Simulation summary

Compound & Symmetry & Case & measured & Theory & Remark & Result \\
\hline
monoclinic Ni2K6O5 & C2/m, #12 & - & - & r²SCAN & - & largest spin moment on one atom 1.390 μB \\
orthorhombic Zn3Cd3C2Te2 & Cmm2, #35 & - & - & rSCAN & - & density of states within about 0.2 eV of the Fermi level 0.213 states/eV per atom \\
rhombohedral Co3RhSi4 & R3, #146 & biaxial ε_∥ = +0.8%, (0001) plane & - & GGA-PBE & - & energy relative to the unstrained cell 1.589 meV/atom; mean in-plane stress, positive in tension 2.902 GPa \\
rhombohedral GaScO3 & R3c, #161 & biaxial ε_∥ = -1%, (0001) plane & - & PW91 & - & computed band gap 3.66 eV \\
cubic Cs2SnF6 (cesium hexafluorostannate) & Fm-3m, #225 & - & - & r²SCAN+D3(BJ) & - & mean electron mass 0.67 electron masses \\
monoclinic Re2N3F3 & C2, #5 & - & - & GGA-PBEsol & doubtful & density of states within about 0.2 eV of the Fermi level 0.124 states/eV per atom \\
TlSe-type thallium indium ditelluride & - & constrained to the TlInSe2 lattice & unstrained TlInTe2 (I4/mcm): band gap 0.86 eV (indirect) & r²SCAN & - & computed band gap 0.23 eV \\
CaAl2ZrO6 & R32 & at 4.5 GPa & - & HSE06@PBE & - & computed band gap 5.74 eV \\
Zn6STe5 & P-4m2 & - & - & PET-MAD-S 1.6 (machine-learned potential) & - & energy of formation -0.64 eV per atom \\
PbSnS2 & - & sheet, -0.75% biaxial strain in its plane & - & GLLB-SC & - & computed band gap 2.43 eV \\
ZrSnS4 & - & sheet & - & HSE & - & computed band gap 1.15 eV \\
ω-titanium & - & - & - & SCAN & - & density of states within about 0.2 eV of the Fermi level 0.878 states/eV per atom; mean Fermi velocity 2.164 10⁵ m/s \\
orthorhombic NiKRbSb2 & Cmcm, #63 & - & - & GGA-PBE & - & largest spin moment on one atom 0.000 μB \\
AuGaSSe & Pmm2 & - & - & PBE+D3(BJ) & - & volume 20.5 Å³ per atom \\
Ba2TiZrO6 & P4/mmm & on the lattice of Ba2HfZrO6 & - & r²SCAN & - & elastic constant C33 226.7 GPa; elastic constant C44 96.38 GPa; Poisson's ratio (Hill average) 0.211; longitudinal speed of sound in a polycrystal 6.569 km/s; transverse speed of sound in a polycrystal 3.974 km/s; elastic Debye temperature 533.6 K \\
tetragonal SiO2 (silica) & I4/mmm, #139 & biaxial ε_∥ = +1%, (001) plane & - & GGA-PBE & doubtful & hole mass (harmonic mean over directions) 1.651 m_e \\
wurtzite boron nitride & - & uniaxial [0001] strain of +3% & - & GGA-PBEsol & - & hole mass (harmonic mean over directions) 0.680 m_e \\
LiCaPb & P-6m2 & - & volume 25.73 Å³/atom (293 K, diffraction) & r²SCAN+SOC & - & volume 25.5 Å³ per atom \\
cubic titanium dioxide & Fm-3m, #225 & - & TiO2 (rutile, P42/mnm): formation enthalpy -944 kJ/mol (298 K) & GGA-PBE & - & energy of formation -2.75 eV per atom \\
tetragonal Pd3Fe & P4/mmm, #123 & - & - & r²SCAN & not the ground state & volume 14.4 Å³ per atom \\
YInAlN3 & I4mm & on the lattice of YInGaN3 & - & mBJ & - & computed band gap 1.59 eV \\
orthorhombic Al3Zr3Y2 & Amm2, #38 & biaxial ε_∥ = -1%, (010) plane & - & MACE-MPA-0 (machine-learned potential) & doubtful: it relaxed to a cell whose proportions differ from the given one's by over 8% & volume 22.1 Å³ per atom \\
tetragonal CoHgBa2O4 & P4/mmm, #123 & - & - & optB88-vdW & - & computed band gap 0.00 eV \\
hexagonal NiCu & P-6m2, #187 & at 5 gigapascals & - & GGA-PBE & - & change in volume -2.727 % \\
monoclinic Fe11Cr6C5 & C2/m, #12 & - & - & GGA-PBE & - & energy of formation 0.03 eV per atom \\
WTaTe4 & - & two-dimensional (2D) nanosheet & - & GGA-PBE & - & work function 4.28 eV \\
Mn5CuSe6 & R-3 & - & - & MACE-MPA-0 (machine-learned potential) & not the ground state; without LO-TO splitting & top optical phonon 177 cm⁻¹ \\
cubic SnTiPbBaO6 & F-43m, #216 & uniaxial [001] strain of +2.4% & - & LDA & - & energy relative to the unstrained cell 5.235 meV/atom; uniaxial stress, positive in tension 5.560 GPa \\
PtZrSe2Te2 & - & two-dimensional (2D) nanosheet, +3% equibiaxial in-plane strain & - & GGA-PBEsol & - & mean electron mass 0.46 electron masses \\
calcite-type scandium borate & - & - & volume 9.93 Å³/atom (diffraction) & PET-OMat-S (machine-learned potential) & - & volume 10.3 Å³ per atom \\
rhombohedral In4AuCo & R-3m, #166 & biaxial ε_∥ = +1.2%, (10-10) plane & - & GGA-PBE & - & strain normal to the (10-10) plane -1.127 % \\
orthorhombic VTi2HfSe8 & Pmmm, #47 & - & - & GGA-PBEsol & doubtful: it includes the strain energy of another functional's geometry & energy of formation -0.88 eV per atom \\